Cu2MnGeS4 [Pmn21, No. 31]
functional: DFT (PBE)
volume: 19.4 Å³ per atom

Cd2STe [P-4m2]
functional: DFT (PBEsol)
lattice constant a: 4.353 Å
lattice constant c: 6.116 Å
density: 5.510 g/cm³
mean distance to the nearest neighbour: 2.612 Å

NaYPb2O6 [P4/mmm]
functional: DFT-LDA
remark: doubtful
density of states within about 0.2 eV of the Fermi level: 0.066 states/eV per atom

L12 NbZn3 [Pm-3m, No. 221]
functional: DFT (PBE)
energy of formation: -0.16 eV per atom

ordered VW0.5Mo0.5S4 [P-6m2, No. 187]
functional: rev-vdW-DF2
density of states within about 0.4 eV of the Fermi level: 0.321 states/eV per atom
spin polarisation near the Fermi level: -15.83 %
largest spin moment on one atom: 0.650 μB

GaSb [P63mc, No. 186], with the lattice vectors of InSb
functional: DFT-LDA
bulk modulus: 18 GPa
lab value: unstrained GaSb (zincblende, F-43m): bulk modulus = 56 GPa

GaS [R-3m, No. 166], -1.2% isotropic strain within the (0001) plane
functional: r2SCAN+rVV10
remark: without LO-TO splitting
top optical phonon: 374 cm⁻¹
lab value: GaS (3R rhombohedral R-3m): highest zone-centre phonon = 362 cm⁻¹ (film, Raman)

BaPbSn2O6 [Pmm2, No. 25]
functional: MS2
remark: doubtful: it includes the strain energy of another functional's geometry
energy of formation: -2.02 eV per atom